Calculated properties

Compound	Space group	Case	Method	Result	measured
Ga2AlSbAs2	P3m1, no. 156	-3% uniaxial strain parallel to [11-20]	DFT (PBE)	lattice parameter a 4.181 Å; c-axis lattice parameter 10.29 Å; density 4.764 g/cm³; avg. NN distance rNN 2.508 Å; shortest Sb–neighbor distance in the first coordination shell 2.606 Å; largest Sb–ligand distance in the first coordination shell 2.679 Å	-
antiperovskite tetracobalt nitride	-	+0.8% uniaxial strain parallel to [111]	DFT (PBEsol)	lattice parameter a 3.673 Å; density 8.373 g/cm³; avg. NN distance rNN 1.987 Å; shortest N–neighbor distance in the first coordination shell 1.836 Å; largest N–ligand distance in the first coordination shell 1.836 Å; avg. transverse strain εT -0.271 %	unstrained Co4N (Pm-3m): a = 3.738 Å
Ta4Mo2RuCo	R-3m, no. 166	-	DFT (PBEsol)	lattice parameter a 4.447 Å; c-axis lattice parameter 21.76 Å; density 14.38 g/cm³; avg. NN distance rNN 2.696 Å; shortest Co–neighbor distance in the first coordination shell 2.696 Å; largest Co–ligand distance in the first coordination shell 2.718 Å	-
EuRhGaAl3	Pmma, no. 51	-	PBE+U	lattice parameter a 7.806 Å; lattice parameter b 4.140 Å; c-axis lattice parameter 7.145 Å	-
CdGeI4	Pm, no. 6	-	PBE+D3(BJ)	lattice parameter a 7.296 Å; lattice parameter b 4.235 Å; c-axis lattice parameter 20.59 Å; density 5.422 g/cm³; avg. NN distance rNN 3.001 Å; lattice parameter β (conventional cell) 90.08 °	-
HfSnSi2O8	I-4m2, no. 119	-	DFT (PBEsol)	lattice parameter a 6.541 Å; c-axis lattice parameter 6.014 Å; density 6.213 g/cm³; avg. NN distance rNN 1.713 Å; shortest Hf–neighbor distance in the first coordination shell 2.092 Å; largest Hf–ligand distance in the first coordination shell 2.243 Å	-
LaAlO3	Imma	at 8 GPa	DFT (PBEsol)	lattice parameter a 5.273 Å; lattice parameter b 7.447 Å; c-axis lattice parameter 5.293 Å; density 6.835 g/cm³; avg. NN distance rNN 1.989 Å; shortest Al–neighbor distance in the first coordination shell 1.872 Å	LaAlO3 (perovskite, R-3c) at ambient pressure: density = 6.532 g/cm³ (from unit-cell volume)
Au2AsPO8	C2	-	DFT (PBE)	lattice parameter a 7.879 Å; lattice parameter b 6.259 Å; c-axis lattice parameter 7.830 Å; density 5.457 g/cm³; avg. NN distance rNN 1.706 Å; lattice parameter β (conventional cell) 98.22 °	-
HfZr2N3	P-3m1, no. 164	+0.5% uniaxial strain parallel to [11-20]	DFT (r2SCAN)	lattice parameter a 3.168 Å; c-axis lattice parameter 16.39 Å; density 9.360 g/cm³; avg. NN distance rNN 2.273 Å; shortest N–neighbor distance in the first coordination shell 2.257 Å; largest N–ligand distance in the first coordination shell 2.306 Å	-
Mn2PtNi5	Cmmm, no. 65	-1% uniaxial strain parallel to [100]	DFT (PBEsol)	lattice parameter a 7.092 Å; lattice parameter b 7.218 Å; c-axis lattice parameter 3.573 Å; density 10.87 g/cm³; avg. NN distance rNN 2.481 Å; shortest Ni–neighbor distance in the first coordination shell 2.453 Å	-
Pb4C3Ge	Amm2, no. 38	-2% uniaxial strain parallel to [001]	DFT (PBEsol)	lattice parameter a 3.862 Å; lattice parameter b 8.013 Å; c-axis lattice parameter 11.07 Å; density 9.084 g/cm³; avg. NN distance rNN 2.350 Å; shortest Ge–neighbor distance in the first coordination shell 2.591 Å	-
VSnSe4	P-3m1	-0.75% uniaxial strain along [11-20]	PBE+D3(BJ)	lattice parameter a 3.648 Å; c-axis lattice parameter 11.68 Å; density 6.019 g/cm³; avg. NN distance rNN 2.608 Å; shortest Sn–neighbor distance in the first coordination shell 2.677 Å; largest Sn–ligand distance in the first coordination shell 2.682 Å	-
W3VS5Se3	P3m1, no. 156	+3% biaxial strain parallel to (0001)	rev-vdW-DF2	lattice parameter a 3.313 Å; c-axis lattice parameter 24.78 Å; density 7.045 g/cm³; avg. NN distance rNN 2.466 Å; shortest V–neighbor distance in the first coordination shell 2.365 Å; largest V–ligand distance in the first coordination shell 2.520 Å	-
WC-type molybdenum monocarbide	-	at p = 9 GPa	DFT (PBE)	lattice parameter a 2.891 Å; c-axis lattice parameter 2.809 Å; density 8.820 g/cm³; avg. NN distance rNN 2.181 Å; shortest Mo–neighbor distance in the first coordination shell 2.181 Å; largest Mo–ligand distance in the first coordination shell 2.181 Å	MoC (simple hexagonal, P-6m2) at ambient pressure: a = 2.9, c = 2.81 Å; MoC (γ, hexagonal, P-6m2) at ambient pressure: density = 8.65 g/cm³
Tb5NiBi3	P-62m, no. 189	-	DFT (PBE)	lattice parameter a 9.341 Å; c-axis lattice parameter 6.446 Å	-
RuCo2NiSi8	P2/m, no. 10	-2.4% biaxial strain parallel to (100)	DFT (PBE)	lattice parameter a 6.864 Å; lattice parameter b 3.740 Å; c-axis lattice parameter 6.554 Å; density 5.240 g/cm³; avg. NN distance rNN 2.316 Å; shortest Co–neighbor distance in the first coordination shell 2.277 Å	-
ordered Hf0.5Ti0.5N	P4/mmm, no. 123	at p = 4 GPa	DFT (PBEsol)	lattice parameter a 3.081 Å; c-axis lattice parameter 4.343 Å; density 10.24 g/cm³; avg. NN distance rNN 2.172 Å; shortest Hf–neighbor distance in the first coordination shell 2.172 Å; largest Hf–ligand distance in the first coordination shell 2.179 Å	-
PbTi2SnO6	P4/mmm, no. 123	at p = 12 GPa	DFT (PBE)	lattice parameter a 3.879 Å; c-axis lattice parameter 7.757 Å; density 7.366 g/cm³; avg. NN distance rNN 2.097 Å; shortest Sn–neighbor distance in the first coordination shell 2.728 Å; largest Sn–ligand distance in the first coordination shell 2.743 Å	-
La2RuAlO6	P4/mmm, no. 123	-	DFT (PBEsol)	lattice parameter a 3.853 Å; c-axis lattice parameter 7.693 Å; density 7.297 g/cm³; avg. NN distance rNN 2.057 Å; shortest Al–neighbor distance in the first coordination shell 1.842 Å; largest Al–ligand distance in the first coordination shell 1.926 Å	-
Co3Ni2Si10	C2/m, no. 12	-	DFT (r2SCAN)	lattice parameter a 12.49 Å; lattice parameter b 3.765 Å; c-axis lattice parameter 9.229 Å; density 5.052 g/cm³; avg. NN distance rNN 2.288 Å; lattice parameter β (conventional cell) 119.5 °	-
LiCaCrF6	P-31c	-	PBE+U	lattice parameter a 5.182 Å; c-axis lattice parameter 9.895 Å	a = 5.095, c = 9.72 Å (LiCaAlF6 type)
Ta2NbCrN4	P3m1, no. 156	-1.5% biaxial strain parallel to (11-20)	DFT (PBE)	lattice parameter a 3.129 Å; c-axis lattice parameter 11.42 Å; density 9.495 g/cm³; avg. NN distance rNN 1.943 Å; shortest Cr–neighbor distance in the first coordination shell 1.858 Å; largest Cr–ligand distance in the first coordination shell 1.933 Å	-
RuIr3O8	R-3, no. 148	-	DFT (PBE)	lattice parameter a 6.956 Å; c-axis lattice parameter 8.515 Å; density 11.25 g/cm³; avg. NN distance rNN 2.006 Å; shortest O–neighbor distance in the first coordination shell 2.000 Å; largest O–ligand distance in the first coordination shell 2.022 Å	-
ordered Zr0.25Ti0.75O2	C2/m, no. 12	at p = 3 GPa	DFT (LDA)	lattice parameter a 9.139 Å; lattice parameter b 6.004 Å; c-axis lattice parameter 4.612 Å; density 4.762 g/cm³; avg. NN distance rNN 1.941 Å; shortest O–neighbor distance in the first coordination shell 1.916 Å	-